Simulation summary

According to PBE, KAg2PS4 (I-42m) (remark: without LO-TO splitting) has a highest-frequency Γ mode without LO–TO splitting of 497 cm^-1.
At the PET-OMAD-S+D3(BJ) (machine-learned potential) level, silicon disulfide (P2_1/c) (biaxially strained by +0.5% in the (100) plane) (remark: without LO-TO splitting) shows a highest-frequency Γ mode without LO–TO splitting of 595 cm^-1. When unstrained SiS2 (bulk chain structure of edge-sharing tetrahedra, Ibam) is measured, the highest zone-centre phonon is 630 cm⁻¹ (Raman).
According to PET-OMat-S (machine-learned potential), Ti2NiSi3 (C222) (remark: without LO-TO splitting) has a highest-frequency Γ mode without LO–TO splitting of 402 cm^-1.
At the SevenNet-l3i5 (machine-learned potential) level, CaPbF4 (R-3m) (remark: without LO-TO splitting) shows a highest-frequency Γ mode without LO–TO splitting of 309 cm^-1.
According to PET-OMat-S (machine-learned potential), Mo8N5 (Cmmm) (remark: without LO-TO splitting) has a highest-frequency Γ mode without LO–TO splitting of 660 cm^-1.
According to MACE-MPA-0 (machine-learned potential), ilmenite magnesium titanate (remark: without LO-TO splitting) has a highest-frequency Γ mode without LO–TO splitting of 698 cm^-1. As measured, it has a highest zone-centre phonon of 714 cm⁻¹ (powder, 293 K, Raman spectroscopy).
According to MACE-MPA-0 (machine-learned potential), ordered Ta0.5Nb0.5P (Imm2) (remark: without LO-TO splitting) has a highest-frequency Γ mode without LO–TO splitting of 309 cm^-1.
At the PBE level, Ga2AlSb3 (P3m1) (remark: without LO-TO splitting) shows a highest-frequency Γ mode without LO–TO splitting of 312 cm^-1.
According to LDA, rock-salt vanadium nitride (Fm-3m) (at the lattice parameters of VC) (remark: without LO-TO splitting) has a highest-frequency Γ mode without LO–TO splitting of 367 cm^-1.
According to PET-MAD-S 1.6 (machine-learned potential), 4H-cadmium telluride (P6_3mc) (remark: without LO-TO splitting) has a highest-frequency Γ mode without LO–TO splitting of 157 cm^-1. As measured, CdTe (F-43m) has a highest zone-centre phonon of 141 cm⁻¹ (Raman scattering).
According to optB88-vdW, ZrGa2-type TiAl2 (remark: without LO-TO splitting) has a highest-frequency Γ mode without LO–TO splitting of 335 cm^-1.
At the AM05 level, LiBiH6 (R-3) (remark: without LO-TO splitting) shows a highest-frequency Γ mode without LO–TO splitting of 1442 cm^-1.
At the GFN1-xTB (tight binding) level, B4N3P (P-6m2) (remark: doubtful: it relaxed to a cell whose proportions differ from the given one's by over 8%; without LO-TO splitting) shows a highest-frequency Γ mode without LO–TO splitting of 1795 cm^-1.
At the LDA level, titanium orthosilicate (Cmmm) (remark: without LO-TO splitting) shows a highest-frequency Γ mode without LO–TO splitting of 872 cm^-1.
According to PBE, Ba2CaCl6 (I4/mmm) (remark: without LO-TO splitting) has a highest-frequency Γ mode without LO–TO splitting of 317 cm^-1.
At the PET-OMat-S (machine-learned potential) level, ScCo4Al8 (I4/mmm) (remark: without LO-TO splitting) shows a highest-frequency Γ mode without LO–TO splitting of 416 cm^-1.